PBEsol gives TiSi2O6 (C2, no. 5) a computed energy gap of 4.27 eV.

In the lab, GaSe (R3m) shows a band gap of 3.0 eV (film, doped, 2 layers, 77 K, Scanning tunnelling spectroscopy). LDA (VWN) gives an ultrathin sheet of 3R-GaSe (3-layer) a computed energy gap of 1.06 eV.

As measured, bulk LiTaO3 (R3c) has a band gap of 4.7 eV. PBE0@PBE predicts that the LiNbO3-type LiTaO3 (11-20) surface (5.1 Å thick layer) has a computed energy gap of 6.40 eV.

PBE0@PBE gives an ultrathin sheet of HfSSe (P-3m1, no. 164) (4-layer) a computed energy gap of 2.05 eV.

optB88-vdW gives a sheet of In2SeS (R3m) (3 layers) a computed energy gap of 0.93 eV.

LAK gives a (11-20) slab of mercury zinc selenide Hg4ZnSe5 (R3m, no. 160) (6.4 Å thick layer) a computed energy gap of 1.20 eV.

HSE06 gives diamond-cubic Ge a computed energy gap of 0.28 eV.

HSE06@PBE predicts that the (0001) surface of K3P (P63/mmc) (15.2 Å film) has a computed energy gap of 0.80 eV.

As measured, bulk AgIn2 (C16, I4/mcm) has a band gap of 0 eV (a metal, no gap). WC gives the CuAl2-type AgIn2 (101) surface (8.9 Å thick layer) a computed energy gap of 0.00 eV.

Measurements on bulk GaP (cubic, F-43m) find a band gap of 2.26 eV (300 K). PBE predicts that the zinc-blende GaP (110) surface (3.9 Å thick layer) has a computed energy gap of 1.89 eV.

In experiments on bulk YCBr (C2/m), the band gap is 0 eV (a metal, no gap). PBE gives a sheet of YCBr (C2/m) (2 layers) a computed energy gap of 0.00 eV.

HSEsol predicts that Tl2Ga2Se2TeS (Fmm2, no. 42) has a computed energy gap of 0.68 eV.

PBEsol gives Cd2Zn8S8TeSe (Pm, no. 6) a computed energy gap of 0.56 eV.

HSE06@PBE gives an ultrathin sheet of Sb2Se3 a computed energy gap of 1.29 eV.

HSE06@PBE predicts that the NaBiSSe (11-20) surface (R3m, no. 160) (4.1 Å thick layer) has a computed energy gap of 2.92 eV.

HSE06 predicts that the strontium titanium molybdenum oxide Sr3TiMoO8 (R3m, no. 160) has a computed energy gap of 4.07 eV.